Formula; Space group; Case; observed; Theory; Remark; Result
wurtzite AlAs; P63mc; neutral Al interstitial, 48-atom cell; -; r²SCAN; -; largest shift of a host atom 0.106 Å
copper tetraiodomercurate; P-42m, #111; Vac_{I}^×, 28-atom host supercell; -; r²SCAN; -; "mean outward shift of the defect site's first shell of neighbours -0.695 Å; largest shift of a host atom 2.778 Å"
Bi2OS2; C2/m, #12; sheet, layer count 2; -; rVV10; -; ionization energy 5.39 eV
iron aluminum silicide (Fe3Al2Si3); P-1, #2; -; hole mass 0.7 m_e (polycrystal, 300 K, density-of-states mass from Seebeck coefficient and Hall density); GGA-PBEsol; doubtful: the gap is so narrow that the bands may be inverted; hole mass (harmonic mean over directions) 0.358 m_e
calcium palladium antimonide (Ca2Pd3Sb); P63/mmc, #194; (10-10) facet, 14.5-Å-thick slab; -; r²SCAN; -; "mean distance to the nearest neighbour 2.821 Å; distance between the film's outermost nuclei 13.13 Å; shortest distance between two atoms 2.621 Å"
Mg-Co-Ir-Sn compound Mg4Co3IrSn4; I-42m, #121; -; -; MACE-MPA-0 (machine-learned potential); -; formation energy -0.17 eV per atom
Rb2PdF2Cl2; Cmmm, #65; S_{Cl}, 1-in-8 replacement; -; HSE06; -; "computed widest gap near the Fermi level 1.802 eV; computed gap between filled and empty levels 1.802 eV; net spin moment of the cell 1 μB; largest spin moment on one atom 0.498 μB"
Li3PSO3; Cm; -; -; GGA-PBEsol; -; volume 11.8 Å³ per atom
Mg-Al compound Mg3Al13; Amm2, #38; Al_{Mg}^× (next to 11 Al and 1 Mg), supercell of 32 atoms, under magnesium-rich conditions; -; r²SCAN; -; formation energy -0.04 eV
CdIn4P4S; R3m, #160; Al_{In} (site 4 of 4), 1-in-16 replacement; -; HSE06; -; substitution energy -0.67 eV
hafnium niobium selenide (HfNb2Se6); -; sheet; -; r²SCAN; -; work function 5.33 eV
zinc aluminum tin oxide (ZnAl2SnO6); R3, #146; -; -; HISS; -; "computed widest gap near the Fermi level 5.919 eV; computed gap between filled and empty levels 5.919 eV"
Rh-Pd compound RhPd; P-3m1, #164; (10-10) facet, 9.4-Å-thick slab; -; GGA-PBEsol; -; density of states within about 0.2 eV of the Fermi level 1.800 states/eV per atom
titanium tantalum tungsten carbide (Ti3TaWC5); R3m, #160; Vac_{Ta}^×, 40-atom host supercell; -; r²SCAN; doubtful: the cell's symmetry or starting geometry may have kept it from a lower structure; "mean outward shift of the defect site's first shell of neighbours 0.056 Å; largest shift of a host atom 0.077 Å"
Ag-Cu compound AgCu8; R-3, #148; (0001) facet, 18.8-Å-thick slab; -; GGA-PBEsol; -; surface energy 1.67 J/m²
pentatitanium trisilicide; P63/mcm, #193; W_{Ti} (8-fold site), 1-in-20 replacement; -; r2SCAN-L; doubtful: it includes the strain energy of another functional's geometry; substitution energy 0.62 eV
VTaO4; C2/m; neutral O vacancy (site 2 of 4), 36-atom cell; -; r2SCAN+rVV10; -; computed gap between filled and empty levels 0.117 eV
Co-Ag-Al compound Co2Ag3Al3; Cm, #8; (010) facet, 4.3-Å-thick slab; -; HSE06; doubtful: it includes the strain energy of another functional's geometry; surface energy 1.32 J/m²
Cu3Au-type VPt3; -; Al_{V}, 1-in-8 replacement; -; r²SCAN; -; "density of states within about 0.4 eV of the Fermi level 0.824 states/eV per atom; spin polarisation near the Fermi level 57.27 %; net spin moment of the cell 8.603 μB; largest spin moment on one atom 1.738 μB"
yttrium aluminum antimonide (Y6AlSb2); P-62m, #189; (10-10) facet, 14.1-Å-thick slab; -; HSEsol; doubtful: it includes the strain energy of another functional's geometry; surface energy 0.91 J/m²
ordered Mo0.25W0.75SSe; Pm, #6; -; -; rev-vdW-DF2; -; volume 19.3 Å³ per atom
Pt-Pd-Ag compound PtPd5Ag4; P4/mmm, #123; (110) facet, 7.9-Å-thick slab; -; HSE12s; -; computed band gap 0.00 eV
Nb2Ir2In; P4/mbm; (100) surface, 7.7 Å film; -; GGA-PBEsol; -; density of states within about 0.2 eV of the Fermi level 0.885 states/eV per atom
Y-Ag-Cu compound YAgCu; I4mm, #107; Sr_{Y}, 1-in-9 replacement; -; mBEEF; -; density of states within about 0.4 eV of the Fermi level 0.389 states/eV per atom